Within PBE, rhombohedral barium titanate ((0001)-plane biaxial strain: +3%, cell clamped out of plane) is found to have a direction-averaged optical dielectric constant of 5.152, a n<sub>∞</sub> (orientational average) of 2.270 and a birefringence (n<sub>e</sub> − n<sub>o</sub>) of -0.208. Measurements on unstrained BaTiO3 (P4mm) find a size of the birefringence of 0.064 (single crystal, at 600 nm). Measurements on unstrained BaTiO3 (cubic) find a refractive index of 2.42 (at 633 nm, above Curie temperature). Measurements on unstrained BaTiO3 (tetragonal perovskite, P4mm) find an electronic permittivity of 5.3 (single crystal, ellipsometry). Al<sub>3</sub>As<sub>2</sub>Sb (No. 156) was studied in PBE (remark: doubtful), where its direction-averaged optical dielectric constant equals 10.84 and its n<sub>∞</sub> (orientational average) equals 3.292. Within r2SCAN, rock-salt MgS (Fm-3m) (+1.8% shear strain between [001] and [110]) is found to have a direction-averaged optical dielectric constant of 4.899 and a n<sub>∞</sub> (orientational average) of 2.213. Measurements on unstrained MgS (Fm-3m) find a refractive index of 2.271 (at 589 nm, 298 K). Measurements on unstrained MgS (rock-salt, Fm-3m) find an electronic permittivity of 5.11. Within PBE, RbF (Fm-3m) (+2% uniaxial strain along [110]) is found to have a direction-averaged optical dielectric constant of 2.181 and a n<sub>∞</sub> (orientational average) of 1.477. When unstrained RbF (Fm-3m) is measured, the electronic permittivity is 1.9 (table mostly at 300 K). When unstrained RbF (cubic, Fm-3m) is measured, the refractive index is 1.398 (at 589 nm, 298 K).